First-principles data

Task: estimate the WC result for tetragonal Al3NAs2 [I-4m2] (at a pressure of 4 GPa).
Answer: calculated minimum direct band gap 0.334 eV

Task: estimate the LDA result for CuInAl3GaO8 [R3m] (-1.5% biaxial strain in the (0001) plane) (remark: doubtful: the gap is so narrow that the bands may be crossed or inverted).
Answer: calculated minimum direct band gap 0.091 eV

Q: What does HSE12 give for tetragonal AgCuZnTiSe4 [I-4]?
A: The calculated minimum direct band gap is 2.503 eV and the hole effective mass (harmonic mean over directions) is 0.924 m_e.

Task: estimate the HSE06+D3 result for orthorhombic BiNO2F6 [Cmmm] (at a pressure of 3 GPa).
Answer: calculated minimum direct band gap 5.259 eV

Q: What does HSE06 give for orthorhombic InGa2PAs2 [Imm2]?
A: The calculated minimum direct band gap is 1.091 eV.

Task: estimate the HISS result for rhombohedral BePb2Zn2Te5 [R3m].
Answer: calculated minimum direct band gap 1.202 eV and hole effective mass (harmonic mean over directions) 0.517 m_e

Q: What does GGA-PBEsol give for tetragonal MgPb2S2Se [I4/mmm] (at a pressure of 2 GPa)?
A: The calculated minimum direct band gap is 0.998 eV.

Task: estimate the MVS result for orthorhombic bismuth metasilicate [Cmc21] (under biaxial strain of -0.5% in the (100) plane).
Answer: calculated minimum direct band gap 3.587 eV

Task: estimate the HSE06 result for Al2BAs3 [P3m1] (-1% uniaxial strain along [0001]).
Answer: calculated minimum direct band gap 1.196 eV

Task: estimate the GGA-PBEsol result for trigonal MgBe5S2Te4 [P3m1] (+1.5% strain applied along the [0001] axis).
Answer: calculated minimum direct band gap 0.779 eV

Q: What does HSE06 give for Si2Se [Cmcm] (at 2 GPa) (remark: doubtful)?
A: The calculated minimum direct band gap is 0.372 eV.

Task: estimate the HSE06+D3(BJ) result for Au2GeTe3 [Cmc21] (on the lattice of Au2SiTe3).
Answer: calculated minimum direct band gap 0.974 eV

Task: estimate the LDA result for HfSn2S6 [P-31m].
Answer: calculated minimum direct band gap 0.676 eV

Q: What does HSE06 give for rhombohedral NaLuSb2O6 [R3] (lattice fixed to that of NaLuBi2O6)?
A: The calculated minimum direct band gap is 2.694 eV.

Q: What does HSE06 give for trigonal BaCa2Br6 [P-31m]?
A: The calculated minimum direct band gap is 5.904 eV.

Q: What does WC give for trigonal CsK2Cl3 [P-3m1] (lattice fixed to that of CsK2Br3)?
A: The calculated minimum direct band gap is 4.590 eV.

Q: What does GW (G0W0 from r2SCAN) give for trigonal Ca2MgTe3 [P-3m1]?
A: The calculated minimum direct band gap is 3.990 eV.

Task: estimate the r²SCAN result for InGa6P7 [R3m] (+2% biaxial strain in the (0001) plane, other dimensions held).
Answer: calculated minimum direct band gap 1.353 eV

Task: estimate the WC result for Rb2ThAu2Te4 [C2/m].
Answer: calculated minimum direct band gap 0.904 eV

Q: What does B1WC give for orthorhombic ScGaAlN3 [Imm2] (under biaxial strain of -1% in the (001) plane)?
A: The calculated minimum direct band gap is 3.108 eV.

Task: estimate the DD-r2SCANH result for tetragonal GaAl2N3 [P4/nmm] (at a pressure of 20 GPa).
Answer: calculated minimum direct band gap 5.065 eV
When GaAl2N3 (alloy, P63mc) is measured, the band gap is 4.87 eV (film, optical transmittance and reflectance).

Task: estimate the HSE06 result for Na2SiSeO6 [R3].
Answer: calculated minimum direct band gap 5.114 eV

Task: estimate the DD-r2SCANH result for Ag2VPO6 [C2/m] (-1% biaxial strain in the (010) plane).
Answer: calculated minimum direct band gap 3.817 eV

Q: What does MN12-SX give for orthorhombic Cs3Au2I [Immm] (-2% strain applied along the [001] axis)?
A: The calculated minimum direct band gap is 2.868 eV.

Q: What does HSE06 give for tetragonal CdSn4Se5 [I4/m]?
A: The calculated minimum direct band gap is 0.390 eV.

Task: estimate the r²SCAN result for trigonal SrSnTeO6 [P312].
Answer: calculated minimum direct band gap 3.643 eV

Task: estimate the HSEsol+SOC result for Cs2ScInBr6 [R-3].
Answer: calculated minimum direct band gap 3.255 eV

Task: estimate the GGA-PBEsol result for tetragonal ordered NaIn0.5Ga0.5Se2 [I-4] (at a pressure of 1 GPa) (remark: doubtful: it relaxed to a cell whose proportions differ from the given one's by over 8%).
Answer: calculated minimum direct band gap 1.517 eV

Task: estimate the r²SCAN result for monoclinic strontium molybdate [C2/c] (lattice fixed to that of HgMoO4).
Answer: calculated minimum direct band gap 3.463 eV

Task: estimate the DSH result for tetragonal ordered Mg0.5Cd0.5O [I-42d].
Answer: calculated minimum direct band gap 3.608 eV

Q: What does r²SCAN give for TiSi2C3 [P3m1] (-1% uniaxial strain along [0001])?
A: The calculated minimum direct band gap is 1.546 eV.

Task: estimate the AM05 result for orthorhombic Ba3SnS4 [Pmm2] (at a pressure of 6 GPa).
Answer: calculated minimum direct band gap 1.308 eV